r2SCAN meta-GGA gives Ni3AgCu2O6 (space group C2/m) an average volume per atom of 11 Å³ per atom.
SevenNet-l3i5 (machine-learned potential) predicts that PdFe2B2 (space group P4/mbm) has an average volume per atom of 10 Å³ per atom.
DFT (PBEsol) gives Rb2Hg2SnI4 (space group I4/mmm) an average volume per atom of 38 Å³ per atom.
r2SCAN meta-GGA predicts that Al3Ga2SbP4 (space group Cm) has an average volume per atom of 22 Å³ per atom.
r2SCAN meta-GGA predicts that Al2Co3Mn (space group P4/mmm) has an average volume per atom of 12 Å³ per atom.
MACE-MPA-0 (machine-learned potential) gives Ti2HfN2 (space group Immm) an average volume per atom of 12 Å³ per atom.
DFT-LDA predicts that Ag2Li4NaKI8 (space group Cm) has an average volume per atom of 34 Å³ per atom.
MACE-MPA-0 (machine-learned potential) predicts that Zn2Rh5Ti (space group I4/mmm) has an average volume per atom of 14 Å³ per atom.
HSE06 hybrid DFT gives Zr3Pd3PtAs4 (space group Cm) an average volume per atom of 20 Å³ per atom.
DFT (PBEsol) predicts that CoNi2Ga3 (space group P4/mmm) has an average volume per atom of 12 Å³ per atom.
PET-OMAD-S (machine-learned potential) gives Hf4N (space group Cmmm) an average volume per atom of 18 Å³ per atom.
DFT (PBEsol) predicts that Al4NiLa2Ge2 (space group I4/mmm) has an average volume per atom of 20 Å³ per atom.
r2SCAN+rVV10 predicts that ordered Hf0.5Ti0.5Ni (space group R-3m) has an average volume per atom of 15 Å³ per atom.
HSE06 hybrid DFT predicts that BeS (space group P4_2/mnm) has an average volume per atom of 15 Å³ per atom.
DFT (PBEsol) gives Hf4AgAu3Cu16 (space group P-43m) an average volume per atom of 13 Å³ per atom.
r2SCAN meta-GGA predicts that SnCu2S3 (space group Imm2) has an average volume per atom of 20 Å³ per atom. Experimentally, SnCu2S3 (Cc) has a volume of 20.06 Å³/atom (293 K, diffraction).